1. TaNbV₂O₁₀ (space group Amm2, #38): HISS computed minimum vertical band gap 3.918 eV
2. Mg₂Pb₂SnS₅ (space group R3m, #160): HISS computed minimum vertical band gap 1.446 eV
3. Cd₄SSeTe₂ (space group I4̄2m, #121): HSE06 computed minimum vertical band gap 1.348 eV, hole eff. mass (directional harmonic avg.) 0.263 m_e
4. AgRhO₂ (space group P6₃/mmc, #194): HSE06 computed minimum vertical band gap 2.504 eV
5. oxygen difluoride (space group I4₁/amd, #141): r²SCAN+D3(BJ) computed minimum vertical band gap 3.697 eV
6. GaAl₃P₃As (space group R3m, #160): B3PW91 computed minimum vertical band gap 3.066 eV
7. copper(I) tetrabromoaluminate (space group I4̄, #82): HSE06 computed minimum vertical band gap 4.195 eV; vs experiment: CuAlBr4 (P-42c): optical gap 4.39 eV (powder, diffuse reflectance onset)
8. LiY₂AuO₂Te₂ (space group P4̄m2, #115), under uniaxial strain of +2.4% in the [100] direction, other dimensions fixed: GW (G0W0 from HSE06) computed minimum vertical band gap 2.206 eV
9. Sc₂Hf₂O₇ (space group C2/m, #12): SCAN computed minimum vertical band gap 5.072 eV
10. ScYS₃ (space group R3c, #161): r²SCAN+D3(BJ)-ATM computed minimum vertical band gap 2.464 eV
11. CaBiS2Br (space group C2/m), +2% biaxial strain in the (010) plane: LDA computed minimum vertical band gap 2.022 eV
12. Rb₃InP₂ (space group Ibam, #72), fixed K₃InP₂ cell: optB86b-vdW computed minimum vertical band gap 0.787 eV
13. Zn2NH (space group R-3m): HSE06 (remark: doubtful) computed minimum vertical band gap 1.455 eV
14. Na₂Li₂CaP₂ (space group R3̄m, #166), fixed Na₂Li₂SrP₂ cell: r²SCAN+D3(BJ)-ATM computed minimum vertical band gap 1.607 eV
15. MgSnO2 (space group I4mm), -0.5% biaxial strain in the (100) plane: B3LYP computed minimum vertical band gap 3.559 eV
16. HfZrO4 (space group Cmmm): PBE0 computed minimum vertical band gap 6.026 eV
17. Y₂Ag₂Se₃S (space group Cm, #8), 2 GPa: r²SCAN computed minimum vertical band gap 2.074 eV
18. MgSO4 (space group I41/amd): HSEsol computed minimum vertical band gap 7.918 eV
19. AuInI4 (space group I-4), on the lattice of AgInI4: HSE06 computed minimum vertical band gap 2.638 eV
20. Ruddlesden–Popper Sr₃Ti₂O₇ (space group I4/mmm, #139), (001) biaxial strain, ε∥ = +1.6%, ε⊥ = 0: r²SCAN computed minimum vertical band gap 2.566 eV
21. Sr6SnGeNF (space group F-43m), on the lattice of Sr6SnPbNF: evGW0@r²SCAN computed minimum vertical band gap 0.490 eV
22. HfSSe (space group P3m1, #156), (0001)-plane biaxial strain: -1.5%: GW (G0W0 from r²SCAN) computed minimum vertical band gap 2.626 eV
23. indium monosulfide (space group Pnnm, #58), (001)-plane biaxial strain: +0.8%: HSE06 (remark: doubtful: the result may owe much to the strain of another method's geometry) computed minimum vertical band gap 2.529 eV; vs experiment: unstrained InS (Pnnm): smallest direct gap 2.45 eV (single crystal, 290 K, electroreflectance)
24. aluminum niobate (space group F4̄3m, #216), fixed AlVO₄ cell: GW (G0W0 from HSE06) computed minimum vertical band gap 7.833 eV